Crystal & Symmetry & System & Method & Remark & Result & experiment \\
\hline
Mo1 S1 Se1 Te2 Zr1 & P3m1 & in the WMoSeSTe$_{2}$ lattice & PBEsol+SOC & - & mean density of states in a window of roughly ±0.2 eV centred on E$_{F}$ 0.558 states/eV per atom & - \\
Al1 C4 Si1 Ti6 & P-6m2 & pressurized to 8 GPa & revPBE & - & mean density of states in a window of roughly ±0.4 eV centred on E$_{F}$ 0.302 states/eV per atom & - \\
Rh3Si2 & P-3m1 & +2% biaxial strain in the (0001) plane & GGA-PBEsol & without LO-TO splitting & highest optical phonon frequency at Γ 338 cm⁻¹ & - \\
In3 N8 Sc4 Y1 & Pm & -2% biaxial strain parallel to (001) & revPBE & - & conduction-band effective mass 0.43 mₑ & - \\
B2 Ga1 N2 Sb1 & Cm & pressurized to 8 GPa & rVV10 & - & mean density of states in a window of roughly ±0.2 eV centred on E$_{F}$ 0.260 states/eV per atom & - \\
Al3 Ga1 O8 Zn2 & Cm & - & LDA & - & conduction-band effective mass 0.32 mₑ & - \\
Cd2 La1 Na1 P4 Zn2 & Pm & +2% [010] uniaxial strain & GGA-PBEsol & - & calculated direct gap E$_{g}$,dir 0.600 eV & - \\
Au2 Hg1 Sn1 & P-6m2 & pressurized to 1 GPa & r²SCAN & - & mean density of states in a window of roughly ±0.4 eV centred on E$_{F}$ 0.330 states/eV per atom & - \\
ThCr2Si2-type BaCo$_{2}$As$_{2}$ & - & - & r²SCAN & - & average volume per atom 20 Å³/atom & - \\
ordered LiBr$_{0.75}$Cl$_{0.25}$ & Pm-3m & shear strain of +3.38% between the [001] and [110] directions & GGA-PBE & - & mean nearest-neighbour distance 2.716 Å; d$_{min}$(Li–first shell) 2.716 Å; maximum distance from Li to its first-shell neighbors 2.716 Å & - \\
NbCoSi2 & Pmmm & on the lattice of HfCoSi2 & GGA-PBEsol & - & magnetic moment 0.0 μB per atom & - \\
Sc2Hf5ZrN2 & Amm2 & -0.75% biaxial strain in the (100) plane & GGA-PBEsol & - & average volume per atom 18 Å³/atom & - \\
Al2 O6 Ti1 Y1 & I-42m & - & r²SCAN & - & hole effective mass m$_{h}$* harmonically averaged over directions 2.150 mₑ; max. atomic spin moment m$_{s}$ 0.754 μ_B & - \\
cubic BP & - & -1.5% biaxial strain parallel to (001) & MACE-MPA-0 (machine-learned potential) & without LO-TO splitting & highest optical phonon frequency at Γ 501 cm⁻¹ & unstrained BP (zinc blende, F-43m): highest zone-centre phonon = 794 cm⁻¹ (300 K, Raman scattering) \\
cinnabar-type HgSe & - & +0.75% biaxial strain parallel to (0001) & PBE+D3(BJ) & without LO-TO splitting & highest optical phonon frequency at Γ 210 cm⁻¹ & unstrained HgSe (F-43m): highest zone-centre phonon = 133 cm⁻¹ (90 K, Raman scattering) \\
As1 Ga3 P1 Sb1 & P3m1 & - & PET-OMAD-S (machine-learned potential) & - & G$_{H}$ 34.15 GPa; modulus of elasticity (Hill average) 86.63 GPa; elastic stiffness constant C$_{11}$ 111.4 GPa; elastic stiffness constant C$_{12}$ 37.87 GPa; elastic stiffness constant C$_{13}$ 33.95 GPa; elastic stiffness constant C$_{33}$ 126.8 GPa & - \\
Ba1 O6 Sr1 Zr2 & P4/mmm & pressurized to 12 GPa & HSE06@PBE & - & calculated energy band gap 5.3 eV & - \\
Ni4Si3Ge & Pm & +2% uniaxial strain along [100] & GGA-PBE & - & average volume per atom 13 Å³/atom & - \\
Ga1 In1 Se1 Te1 & P-6m2 & - & PBE+D3(BJ) & - & average volume per atom 30 Å³/atom & - \\
Br1 F1 Mg1 & P6$_{3}$/mmc & - & GGA-PBEsol & - & average volume per atom 23 Å³/atom & - \\
LaLuAl2O6 & R32 & on the lattice of LaScAl2O6 & GGA-PBEsol & - & calculated energy band gap 4.9 eV & - \\
Ge1 Ni1 Pt3 Si3 & Pm & +1% [100] uniaxial strain & GGA-PBEsol & - & length of lattice vector a 5.545 Å; cell parameter along the b axis 3.551 Å; unit cell dimension c 5.890 Å; volumetric mass density 11.47 g/cc; mean nearest-neighbour distance 2.381 Å; d$_{min}$(Ge–first shell) 2.384 Å & - \\
Cd1 Sn1 Te2 & P4mm & - & LDA & - & E$_{f}$ 0.0 eV/atom & - \\
C1 N1 Sn2 Zr4 & P-3m1 & - & PET-OMat-S (machine-learned potential) & - & E$_{f}$ -1.0 eV/atom & - \\
Ag1 Cl3 K2 & P-3m1 & - & GGA-PBEsol & - & frequency of the lowest Γ-point optical mode (negative values denote imaginary frequencies) 55.74 cm⁻¹; ⟨ε$_{∞}$⟩ 3.032; directionally averaged long-wavelength refractive index 1.741; extraordinary minus ordinary refractive index -0.089 & - \\
InGa2N3 & Cm & -3% uniaxial strain along [010], other dimensions held & PET-MAD-S 1.6 (machine-learned potential) & - & strain energy E$_{s}$ 11.43 meV per atom; σ$_{uniaxial}$ (tensile > 0) -9.877 GPa & - \\
Hf1 Mo1 N4 Nb2 & P2/m & +1% biaxial strain parallel to (001) & MACE-MPA-0 (machine-learned potential) & - & average volume per atom 11 Å³/atom & - \\
Fe2 Mn1 Ni3 & Pmma & +0.75% [001] uniaxial strain & MEAM (force field) & - & average volume per atom 12 Å³/atom & - \\
Cl1 In1 & Cmcm & - & LDA & without LO-TO splitting & highest optical phonon frequency at Γ 142 cm⁻¹ & - \\
Zn5S2Te3 & R3m & -2.25% uniaxial strain along [1-100], other dimensions held & GGA-PBEsol & - & mean nearest-neighbour distance 2.421 Å; d$_{min}$(Zn–first shell) 2.301 Å; maximum distance from Zn to its first-shell neighbors 2.614 Å & - \\
Co2 Ni3 Tb1 & Cmmm & +2% (100) biaxial strain, out-of-plane dimension fixed & PET-OMat-S (machine-learned potential) & - & strain energy E$_{s}$ 10.11 meV per atom; mean biaxial stress (tension positive) 5.677 GPa & - \\
Co10 Ge5 Mn4 W1 & R-3m & - & GGA-PBE & - & magnetic moment 1.2 μB per atom & - \\